Computed values

WCu3Al2 in P63/mmc by SevenNet-0 (machine-learned potential) => wavenumber of the lowest-lying optical phonon at the Brillouin zone centre (negative if imaginary) 31.84 cm-1
tetragonal ZnIrCa₂C in P4/mmm, under 5 GPa pressure by PET-OMat-S (machine-learned potential) => cell volume per atom 18.9 A^3/atom
Mn5Fe2Ni7 in P4/mmm by PBEsol (remark: without LO-TO splitting) => highest phonon wavenumber at q = 0 (without LO–TO splitting) 287 cm-1
Zr2Co2Cu in C2/c by PET-OMat-S (machine-learned potential) => compression modulus 139 GPa
IrCu5 in R32 by PBEsol => formation energy from the elements 0.09 eV per atom
rhombohedral Ga₄AlNP₄ in R3m, (0001) in-plane biaxial strain of -3% by GFN1-xTB (tight binding) => cell volume per atom 19.6 A^3/atom
anatase TiO₂ in I4₁/amd, (001) in-plane biaxial strain of -1% by GFN1-xTB (tight binding) => calculated energy gap 1.73 eV; vs experiment: unstrained TiO2 (anatase, I41/amd): band gap 3.18 eV
CoPtRu2Al4 in P4mm, on the lattice of CoPtNi2Al4 by HSE03 => calculated energy gap 0.00 eV
trigonal ZnMg₅S₄Te₂ in P3m1 by MS0 => formation energy from the elements -1.19 eV per atom
orthorhombic Al₇CoTa₂Ti₂ in Imm2 by PBEsol+DMFT => calculated energy gap 0.00 eV
monoclinic Au₉CuAg₂ in C2/m by OFR2 => density of states within about 0.4 eV of the Fermi energy 0.275 states/eV per atom
hcp Ni, under uniaxial strain of +3% in the [0001] direction by PET-OMat-S (machine-learned potential) => cell volume per atom 11.0 A^3/atom; vs experiment: unstrained Ni (Fm-3m): volume 10.94 Å³/atom (diffraction)
phenanthrene (C₁₄H₁₀) by optB88-vdW => calculated energy gap 2.53 eV
trigonal Co₂IrTi₃ in P-3m1, ε = +3% along [1-100], all other strain components zero by PBEsol => magnetization M 0.40 μ_B/atom
rhombohedral GaNiSi₂O₆ in R3, R3 site ordering, fraction of unlike pairs = 23% by vdW-DF2 => magnetization M 0.17 μ_B/atom
hexagonal NbKSe₂ in P6₃/mmc by HSE06 => calculated energy gap 1.19 eV
tetragonal In₃Ru in P4₂/mnm, under uniaxial strain of +1% in the [100] direction by HSE06 => cell volume per atom 22.4 A^3/atom
rhombohedral Ni₄Co₃ in R3, under +3% shear between [1-100] and [0001] by OFR2 => calculated energy gap 0.00 eV
triclinic C₆H₁₂N₂O₈ in P-1, under 4 GPa pressure by r2SCAN+D3(BJ) (remark: doubtful) => average electron effective mass 4.13 m_0
TiVS3Se in Pm by r2SCAN+rVV10 => ρ 3.955 g cm⁻³, mean nearest-neighbour distance 2.398 angstrom, lattice parameter along the a axis 5.836 angstrom, unit cell dimension b 3.350 angstrom, lattice parameter c 5.883 angstrom, conventional unit cell angle β 90.42 °
orthorhombic SiPdGe in Pnma by r2SCAN => calculated energy gap 0.00 eV
hexagonal CrTaZrC in P-6m2 by PBEsol => magnetization M 0.13 μ_B/atom
monoclinic Zn₂Pd₃NiCa₄ in C2 by PET-OMat-S (machine-learned potential) => arithmetic mean of the Voigt and Reuss shear moduli 24.88 GPa, aggregate Young's modulus Y (VRH) 65.32 GPa, Poisson's ratio from the Hill-averaged bulk and shear moduli 0.312, aggregate compressional wave velocity VP 4.175 km/s, polycrystalline transverse sound velocity 2.181 km/s, ΘD (elastic) 262.3 K
tetragonal ZnSc₂GdN in P4/mmm, under 10 GPa pressure by PBEsol => density of states within about 0.2 eV of the Fermi energy 0.724 states/eV per atom, spin polarization ratio near the Fermi energy -21.04 %, largest local magnetic moment (spin contribution) 6.910 μB